DFT results

compound & space group & case & functional & atomic volume [Å3/atom] & observed \\
\hline
AgCuGa2Se4 & I-4 & at 4 GPa & DFT-LDA & 21.3 & - \\
Rb2SiGeH6 & Pm & - & DFT (PBEsol) & 17.5 & - \\
ordered Ga0.25Al0.75N & C2/m, no. 12 & -3% biaxial strain in the (001) plane & DFT (PBEsol) & 8.2 & - \\
La2O2ClI & P4mm, no. 99 & - & DFT (PBEsol) & 22.1 & - \\
Ca2PdZn2 & C2/m & - & DFT (r2SCAN) & 21.8 & - \\
AgAu3 & I4/mmm, no. 139 & - & DFT (r2SCAN) & 17.5 & - \\
α-VBiPbO5 & - & at 2.5 GPa & DFT (PBEsol) & 14.7 & - \\
ordered VGe0.5Si1.5 & Amm2, no. 38 & - & DFT (PBEsol) & 12.9 & - \\
WTa5N6 & P-6, no. 174 & - & PET-OMAD-S (machine-learned potential) & 11.1 & - \\
Ca2Ga3Zn & Cm & - & DFT (PBEsol) & 20.3 & - \\
BaMgAsBr & P4/nmm & - & vdW-DF-cx & 28.5 & - \\
ZnS & P3m1, no. 156 & - & DFT-LDA & 18.7 & ZnS (16-layer polytype, P63mc): volume = 19.78 Å³/atom (diffraction) \\
Hg2PbMgS4 & I-42m, no. 121 & - & DFT (r2SCAN) & 27.1 & - \\
PbK2Se2O8 & R-3m, no. 166 & -1.6% biaxial strain in the (11-20) plane & PET-OMat-S+D3(BJ) (machine-learned potential) & 15.3 & - \\
Lu6TeO12 & R-3 & - & DFT (PBEsol) & 12.7 & - \\
Si7C & Amm2, no. 38 & -3% biaxial strain in the (010) plane & GFN1-xTB (tight binding) & 18.3 & - \\